Calculated properties

Sn$_3$Si$_2$Ge [I$\bar{4}$m2] | GGA-PBEsol | volume 27.3 Å^3/atom
ordered Mg$_{0.5}$Zn$_{0.5}$O [P3m1] | GGA-PBE | volume 12.3 Å^3/atom
ordered TiPtSi$_{0.5}$Ge$_{0.5}$ [P$\bar{4}$m2] | r²SCAN | volume 17.2 Å^3/atom
ordered CdTe$_{0.75}$S$_{0.25}$ [P$\bar{4}$3m] | RPBE | volume 35.0 Å^3/atom
Cu$_2$Ni$_2$Co [I4/mmm] | EAM (force field) | volume 11.3 Å^3/atom
SnF$_2$ [P4$_1$2$_1$2] | PET-MAD-S 1.6 (machine-learned potential) | volume 18.0 Å^3/atom; vs measured: SnF2 (P212121): volume = 18.11 Å³/atom (diffraction)
Ba$_3$K [P6$_3$/mmc] | r²SCAN | volume 69.3 Å^3/atom
In$_4$N$_3$BrCl$_2$ [Cm] | GGA-PBEsol | volume 21.3 Å^3/atom
CdMg$_2$PCl$_3$ [P4/mmm] | PET-OMat-S (machine-learned potential) | volume 21.9 Å^3/atom
HfC [P6$_3$/mmc] | GGA-PBEsol | volume 14.5 Å^3/atom
AlTiSi [Fdd2] | PW91 | volume 15.5 Å^3/atom
AlGa$_2$P$_3$ [P3m1] | PET-OMAD-S+D3(BJ) (machine-learned potential) | volume 19.7 Å^3/atom